Computed values

## Mg2Si (Fm-3m)
optB88-vdW results
incompressibility: 58 GPa
experiment: bulk modulus = 55 GPa (Voigt average from measured stiffnesses)

## rocksalt TaC
DFT-PBEsol results
incompressibility: 346 GPa
experiment: bulk modulus = 283 GPa (rock salt, single crystal, from measured single-crystal elastic constants)

## SiH (P-3m1, no. 164), -3% biaxial strain in the (0001) plane
rev-vdW-DF2 results
remark: doubtful
hole effective mass mh* harmonically averaged over directions: 0.295 m₀

## Li2PdAl (F-43m, no. 216)
DFT-PBEsol results
formation energy from the elements: -0.51 eV atom⁻¹

## CoNi3Si8 (Pmmm, no. 47), +2% biaxial strain in the (001) plane
DFT (LDA) results
mean density of states in a window of roughly ±0.4 eV centred on EF: 0.240 states/eV per atom

## dolomite-type MgB2SnO6
DFT-PBE results
remark: without LO-TO splitting
ω_max(Γ): 1203 cm-1

## B2 NiAl (Pm-3m), -2% uniaxial strain along [111]
DFT-PBE results
lowest optical phonon frequency at Γ (imaginary shown as negative): 285.8 cm-1

## RuCo3PdSi10 (Imm2, no. 44)
DFT-PBEsol results
V/N: 13.5 Å3/atom

## LaBiFe2O6 (R3, no. 146), -2% biaxial strain in the (0001) plane
SevenNet-0 (machine-learned potential) results
elastic strain energy: 7.909 meV/atom
mean in-plane stress σ∥ (positive = tensile): -5.015 GPa

## WZ GaAs
GFN1-xTB (tight binding) results
V/N: 24.1 Å3/atom
experiment: GaAs (F-43m): volume = 22.59 Å³/atom (diffraction)

## NbW (Cmmm, no. 65), at 6 GPa
DFT-PBE results
lowest optical phonon frequency at Γ (imaginary shown as negative): 166.1 cm-1

## InAl2Sb2As (P3m1, no. 156)
DFT-PBEsol results
Hill-averaged shear modulus GH: 27.77 GPa
VRH-averaged elastic modulus E: 71.12 GPa
elastic constant C11: 96.50 GPa
elastic constant C12: 35.67 GPa
elastic constant C13: 29.82 GPa

## Mo4SSe7 (Pm, no. 6)
r2SCAN+D3(BJ) results
lattice constant a: 5.687 angstrom
b: 3.284 angstrom
lattice constant c: 12.95 angstrom
theoretical density: 6.651 g/cm³
average nearest-neighbor distance: 2.493 angstrom
interaxial angle β in the conventional cell: 90.02 degrees

## PtSe2, 2D sheet
HSE06@PBE results
calculated energy band gap: 1.90 eV

## CaNiV2O7 (Pmmn, no. 59)
PBE+U results
max. atomic spin moment ms: 1.800 μB

## ZrTi3O8 (C222), +2.4% shear strain between [100] and [010]
PET-OMat-S+D3(BJ) (machine-learned potential) results
elastic strain energy: 0.689 meV/atom
shear stress: 0.711 GPa

## W2S3Se (P3m1), at 3 GPa
PET-OMat-S+D3(BJ) (machine-learned potential) results
V/N: 17.3 Å3/atom

## SnSiC2 (P-4m2, no. 115), +0.8% biaxial strain in the (001) plane
DFT-PBE results
elastic strain energy: 1.523 meV/atom
mean in-plane stress σ∥ (positive = tensile): 2.353 GPa

## HfTiC2 (C2/m, no. 12), +3.6% biaxial strain in the (100) plane
DFT-PBE results
mean density of states in a window of roughly ±0.2 eV centred on EF: 0.157 states/eV per atom

## orthorhombic ZnSiN2
SevenNet-l3i5 (machine-learned potential) results
V/N: 10.6 Å3/atom

## Bi4PO4I (C2/m, no. 12), +2% biaxial strain in the (010) plane
DFT-PBEsol results
elastic strain energy: 4.570 meV/atom
mean in-plane stress σ∥ (positive = tensile): 1.933 GPa

## LaPd2Ge2 (I4/mmm, no. 139), +6.75% shear strain between [100] and [001]
DFT (r2SCAN) results
average nearest-neighbor distance: 2.648 angstrom
d_min(La–first shell): 3.196 angstrom
longest La bond length in the first coordination shell: 3.509 angstrom

## Cd4Se3S (Pm-3m, no. 221), on the lattice of Sn4Se3S
DFT-PBE results
average nearest-neighbor distance: 2.997 angstrom
average Cd-site bond length (6 nearest neighbors): 2.997 angstrom

## In2BAs3 (P3m1, no. 156), +1% uniaxial strain along [0001]
DFT-PBE results
calculated energy band gap: 0.00 eV